Calculated properties

Formula & Symmetry & System & expt. & Method & Remark & Result \\
\hline
tetragonal Ta2VO6 & P42/mnm & under biaxial strain of +2% in the (100) plane & unstrained Ta2VO6 (P42/mnm): volume 11.05 Å³/atom (diffraction) & mBEEF & not the ground state & volume per atom 12 Å³ per atom \\
cubic MnCr4Al & F-43m & - & - & DFT-PBEsol & - & minimum optical phonon frequency ω_min at the Γ point (imaginary modes negative) 193.4 cm-1 \\
orthorhombic SnGeSi8 & Imm2 & - & - & GFN1-xTB (tight binding) & doubtful: the gap is so narrow that the bands may be inverted & harmonic average of the effective mass of holes over crystal directions 0.234 m_0 \\
tetragonal CaNiGa6 & P4/mmm & - & - & DFT-HSE06 & - & C33 139.2 GPa; C44 28.57 GPa; polycrystalline Poisson's ratio ν (Hill average) 0.295; polycrystalline P-wave velocity 4.504 km s⁻¹; aggregate shear-wave velocity VS 2.430 km s⁻¹; Debye temperature from elastic constants 308.8 K \\
monoclinic Ag3TeSe4 & C2/m & - & - & DFT-PBEsol & - & calculated Eg 0.0 eV \\
cubic Mn4FeRu3Ni4Ga4 & P-43m & - & - & BEEF-vdW & doubtful: it includes the strain energy of another functional's geometry & E_form -0.2 eV atom⁻¹ \\
tetragonal Sc4FePd & P4/mmm & keeping the Sc4FeCo lattice & - & PBEsol+SOC & - & calculated Eg 0.0 eV \\
trigonal Sn2Ta2SSe7 & P3m1 & under biaxial strain of -1.6% in the (0001) plane & - & rev-vdW-DF2 & - & electronic density of states near the Fermi level (within about 0.4 eV) 0.358 states/eV per atom; ΔE vs. the undeformed cell 5.750 meV/atom; mean in-plane stress σ∥ (positive = tensile) -2.465 GPa \\
orthorhombic InGa5P3As3 & Pmm2 & - & - & DFT-PBEsol & - & bulk elastic modulus 73 GPa \\
Ba2Pt4GeSb3 & P-4m2 & - & - & vdW-DF-cx & doubtful & electronic density of states near the Fermi level (within about 0.2 eV) 0.576 states/eV per atom \\
hexagonal NbW3Se6Te2 & P-6m2 & +1.6% strain along [1-100], no Poisson relaxation & - & DFT (LDA) & - & electronic density of states near the Fermi level (within about 0.4 eV) 0.258 states/eV per atom \\
tetragonal Mo8Cr & I4/mmm & +2% (001) biaxial strain, out-of-plane dimension fixed & - & HSE12s & - & calculated Eg 0.0 eV \\
orthorhombic CsCNS & Pbcm & - & - & DFT-PBEsol & doubtful & harmonic average of the effective mass of holes over crystal directions 1.950 m_0 \\
tetragonal TiPd2In & P4/mmm & - & - & HSE12s & - & volume per atom 17 Å³ per atom \\
monoclinic TiSn3S4Te4 & C2 & +1.5% (100) biaxial strain, out-of-plane dimension fixed & - & OFR2 & - & electronic density of states near the Fermi level (within about 0.4 eV) 0.406 states/eV per atom \\
orthorhombic Au6InSn & Cmmm & [100]–[010] shear strain: +2.25% & - & DFT (LDA) & - & electronic density of states near the Fermi level (within about 0.2 eV) 0.330 states/eV per atom; ΔE vs. the undeformed cell 1.137 meV/atom; shear stress σs 0.899 GPa \\
trigonal GeBi2Sb2Te7 & P-3m1 & - & - & rev-vdW-DF2 & - & minimum optical phonon frequency ω_min at the Γ point (imaginary modes negative) 12.00 cm-1 \\
trigonal Ac2O3 & P-3m1 & - & - & DFT-PBEsol & - & electron effective mass 0.31 m_0 \\
C54 TiGe2 & Fddd & under biaxial strain of -0.5% in the (010) plane & - & WC & - & electronic density of states near the Fermi level (within about 0.2 eV) 0.364 states/eV per atom \\
Hf2FeZn & P4/mmm & - & - & PBEsol+SOC & - & calculated Eg 0.0 eV \\
trigonal NaCrS2 & P-3m1 & - & - & DFT-PBEsol & - & magnetic moment per atom 0.8 μB/atom \\
tetragonal MgPdRuGe2 & I-4m2 & - & - & OFR2 & - & electronic density of states near the Fermi level (within about 0.2 eV) 0.438 states/eV per atom \\
Ga3Al3P2Sb4 & Cm & - & - & mBJ & - & calculated minimum direct energy gap 0.758 eV \\
monoclinic MnGeSe4 & P2/m & AFM, alternating (010) planes & - & rev-vdW-DF2 & - & electronic density of states near the Fermi level (within about 0.4 eV) 0.453 states/eV per atom; largest local magnetic moment (spin contribution) 2.631 Bohr magnetons; ΔE vs. FM start 43.75 meV per Mn atom \\
orthorhombic Al4CO4 & Cmc21 & - & - & LAK & - & electron effective mass 0.40 m_0 \\
tetragonal TiIrO4 & P-421m & - & - & DFT-HSE06 & - & calculated Eg 0.0 eV \\
rhombohedral Ga4BAs4Sb & R3m & - & - & BLYP & - & electronic density of states near the Fermi level (within about 0.2 eV) 0.047 states/eV per atom \\
Bi3S3O2 & I4/mmm & - & - & HSE06+D3 & - & calculated minimum direct energy gap 0.827 eV \\
tetragonal BaZrN2 & I-42d & - & - & PET-MAD-S 1.6 (machine-learned potential) & - & bulk elastic modulus 86 GPa \\
orthorhombic Na3BrI2 & Imm2 & - & - & PET-OMat-S (machine-learned potential) & - & bulk elastic modulus 12 GPa \\
orthorhombic Cd3Be2Se5 & Imm2 & - & - & DD-r2SCANH & - & calculated Eg 2.5 eV \\
orthorhombic FeSi2 & Cmce & - & band gap 0.87 eV (β, orthorhombic, 298 K, direct) & HISS & - & calculated Eg 2.0 eV \\